formula & space group & system & expt. & functional & remark & result \\
\hline
hexagonal Na3Bi & P63/mmc & (0001) surface, 11.2 Å film & Na3Bi (P63/mmc): band gap = 0.36 eV (film, 1 layer, 5 K, scanning tunnelling spectroscopy) & r2SCAN & - & calculated band gap 0.00 eV \\
willemite-II silicon nitride & I-43d & neutral N monovacancy, 28-site supercell, μ_Si at the Si-rich limit & - & PBEsol & doubtful: it includes the strain energy of another functional's geometry & formation energy 3.40 eV \\
cubic gallium(III) nitride & - & - & static permittivity = 9.4 (zincblende, 300 K) & PBEsol & - & static dielectric constant 10.5 \\
Ni6CuIn5 & Pmm2 & - & - & MACE-MPA-0 (machine-learned potential) & - & bulk modulus 93 GPa \\
TiGeSi & Fdd2 & - & - & PBE & - & formation energy -0.46 eV per atom \\
HfZrCO & R3m & - & - & PBEsol & - & lowest optical phonon at the zone centre (negative if imaginary) 160.1 cm⁻¹ \\
SnSiO4 & Cmmm & (010) surface, 9.7 Å film & - & LDA & - & ionization energy 7.26 eV \\
MnP-type PtGe & Pnma & - & formation enthalpy = -90.79 kJ/mol (direct synthesis calorimetry) & PET-OMAD-S (machine-learned potential) & - & formation energy -0.51 eV per atom \\
BaLaGaO4 & P212121 & Ge at the Ga position, 1 of 4 replaced & - & PBEsol & - & net spin moment of the cell 1 μB; largest spin moment on one atom 0.343 μB \\
ordered Na0.5Li0.5Ba0.75Sr0.25H3 & P-4m2 & neutral antisite Li on the Na sublattice, 40-atom supercell, referenced to the pure elements & - & PBE & - & formation energy -0.91 eV \\
ZrTa2C3 & P-3m1 & (10-10) surface, 8.3 Å thick & - & PBEsol & - & surface energy 3.96 J/m² \\
MgCd2Te3 & P3m1 & (11-20) surface, 4.7 Å thick & - & HSE06@PBE & - & electron affinity 3.15 eV \\